Computed values

Task: estimate the PBE result for NaTl-type ZnLi.
Answer: volume 14.2 Å^3/atom
In experiments on ZnLi (Fd-3m), the volume is 15.14 Å³/atom (diffraction).

Task: estimate the vdW-DF2 result for Na (Im3̄m).
Answer: volume 35.5 Å^3/atom
Experimentally, it has a volume of 37.98 Å³/atom (78 K, diffraction).

Q: What does PBEsol give for alpha-Ti (at 10 GPa)?
A: The elastic modulus C13 is 112.5 GPa, the elastic modulus C33 is 245.6 GPa, the elastic modulus C44 is 39.86 GPa, the Poisson's ratio (Voigt–Reuss–Hill average) is 0.363, the isotropic aggregate VP is 6.451 km/s and the S-wave velocity of the polycrystalline material is 2.988 km/s.
Experimentally, Ti (P63/mmc) at ambient pressure has a Poisson's ratio of 0.31 (polycrystal, 298 K, typical value, isotropic), a longitudinal speed of sound of 6100 m/s (298 K) and a transverse speed of sound of 3125 m/s (298 K). Experimentally, Ti (hcp alpha, P63/mmc) at ambient pressure has a C33 of 181 GPa (single crystal, ultrasonic). Experimentally, Ti (hexagonal, P63/mmc) at ambient pressure has a C44 of 47 GPa (single crystal, 298 K). Experimentally, Ti (α, hexagonal close-packed, P63/mmc) at ambient pressure has a C13 of 69 GPa (single crystal, 298 K, adiabatic).

Q: What does r²SCAN give for 3C-SiC?
A: The CBM effective mass is 0.29 m_e.
In the lab, it shows an electron mass of 0.32 m_e (3C, conductivity).